Simulation summary

We ran PET-OMat-S (machine-learned potential) on ScInW2O8 (P-3m1) (remark: without LO-TO splitting) and found that its highest-frequency Γ mode without LO–TO splitting is 955 cm⁻¹.

We ran OFR2 on tetragonal WMoSn (I4/mmm, tetragonal) and found that its electronic DOS in a window of about ±0.2 eV centered on the Fermi energy is 0.324 states/eV per atom.

We ran HSE06 on monoclinic strontium titanate (P21/m, monoclinic) (+3% uniaxial strain along [001], other dimensions held) and found that its calculated energy band gap is 5.70 eV. In experiments on unstrained SrTiO3 (Pm-3m), the band gap is 3.2 eV (bulk).

We ran r2SCAN on chalcopyrite cadmium silicon arsenide (I-42d, tetragonal) (+1.5% shear strain between [110] and [001]) and found that its strain energy Es is 0.800 meV/atom and its tangential stress is 0.714 GPa.

We ran HLE16 on tetragonal diindium pentatelluride (I4/m, tetragonal) (-4.5% biaxial strain in the (001) plane, other dimensions held) and found that its calculated minimum direct band gap is 1.272 eV.

When cubic MnAu2Ga (Fm-3m, cubic) (+2.4% uniaxial strain along [110]) is calculated with SCAN+rVV10, the calculated energy band gap is 0.00 eV.

We ran HSE06 on α-PbO2-type germanium dioxide (Pbcn, orthorhombic) (+1.5% biaxial strain in the (001) plane, other dimensions held) and found that its calculated minimum direct band gap is 3.613 eV. In the lab, unstrained GeO2 (rutile, P42/mnm) shows a band gap of 4.68 eV.

When hexagonal Mg3In (P63/mmc, hexagonal) is calculated with r2SCAN+SOC, the calculated energy band gap is 0.00 eV. In the lab, Mg3In (AuCu3 type, Pm-3m) shows a band gap of 0 eV (a metal, no gap).

When YTiCu2 (P4/mmm) is calculated with PBEsol, the C12 is 91.18 GPa, the C13 is 80.00 GPa, the C33 is 167.8 GPa, the C44 is 37.98 GPa, the highest spin moment of any atom is 0.330 μB and the direction-averaged Drude plasma frequency is 4.012 eV.

We ran r2SCAN+D3(BJ)-ATM on tetragonal LiYO2 and found that its cell volume per atom is 12.6 Å^3/atom. Measurements on LiYO2 (P21/c) find a volume of 12.87 Å³/atom (diffraction).

When tetragonal Sc3MgIn2 (P4/mmm, tetragonal) is calculated with r2SCAN, the cell volume per atom is 22.4 Å^3/atom.

When ZrGeO4 (I-4m2) is calculated with PBEsol, the C33 is 257.0 GPa, the C44 is 39.82 GPa, the Hill-averaged Poisson ratio is 0.361, the longitudinal acoustic velocity (polycrystalline average) is 7.071 km s⁻¹, the polycrystalline transverse sound velocity is 3.297 km s⁻¹ and the elastic Debye temperature θD is 476.9 K.

When tetragonal Rb2CdCl2Br2 (I4/mmm, tetragonal) is calculated with PBEsol, the incompressibility is 20 GPa.

We ran r2SCAN on tetragonal ZrTaSi (I4/mmm, tetragonal) and found that its cell volume per atom is 18.1 Å^3/atom.

When tetragonal Nb3TiRh2 (P4mm, tetragonal) is calculated with LDA, the cell volume per atom is 15.7 Å^3/atom.

We ran LDA on cubic double perovskite strontium aluminum tantalate (-2.4% uniaxial strain along [001]) and found that its strain energy Es is 6.605 meV/atom and its tension-positive uniaxial stress is -8.010 GPa.